Simulation summary

- SnBiSbS₄, 2D form: DFT-PBEsol lowest Γ-point phonon frequency excluding acoustic modes (imaginary reported as negative) 35.31 1/cm
- HfWN₂ in P-6m2, no. 187, +4.5% (0001) biaxial strain: DFT-r2SCAN lattice parameter a 3.077 Å, unit cell dimension c 5.526 Å, crystal density 14.30 g/cm^3, mean nearest-neighbour distance 2.224 Å, shortest N–X distance (X in the first shell) 2.196 Å, d_max from N to its first coordination shell 2.581 Å
- Mn₂CuAl in Pmmm, no. 47: DFT (LDA) mean atomic volume 12 Å^3/atom
- PbSrNb₂O₆ in P4/mmm, no. 123: MACE-MPA-0 (machine-learned potential) elastic stiffness c44 37.90 GPa, Hill-averaged Poisson ratio 0.351, longitudinal sound velocity vl (polycrystalline) 5.972 km s⁻¹, shear sound speed (polycrystalline) 2.863 km s⁻¹, Debye temperature (elastic) 400.2 K
- La₂S₂Te in I4/mmm, no. 139: DFT-PBEsol (remark: without LO-TO splitting) maximum zone-center phonon frequency (no LO-TO splitting) 309 1/cm
- FeO in P4₂/mmc, no. 131: DFT-PBE (remark: not the ground state) net spin moment 1.1 Bohr magnetons per atom
- CaNi2O4 in I41/a, +1.2% biaxial strain in the (001) plane: DFT-PBEsol maximum atom-resolved spin moment 0.655 μ_B, energy relative to the unstrained structure 1.772 meV/atom, avg. in-plane stress (+ = tension) 2.322 GPa
- Cs₂NaInCl₆ in Fm-3m, no. 225: DFT-PBEsol lowest Γ-point phonon frequency excluding acoustic modes (imaginary reported as negative) 20.78 1/cm, average high-frequency dielectric constant 2.977, polarization-averaged long-wavelength refractive index 1.725, double refraction (ne − no) 0.000
- MgZnSSe in R3m, no. 160: DFT-PBE ΔHf -1.1 eV atom⁻¹
- YScAlN₃ in Pm, no. 6: DFT-PBE harmonic mean of the directional hole effective masses 0.756 m₀
- MnFe2Si in Fm-3m: WC net spin moment 0.8 Bohr magnetons per atom; vs experimental value: saturation moment per atom 0.525 μB (magnetization)
- RuRhAl₂ in Pm, no. 6: DFT-PBE mean density of states in a window of roughly ±0.4 eV centred on EF 0.362 states/eV per atom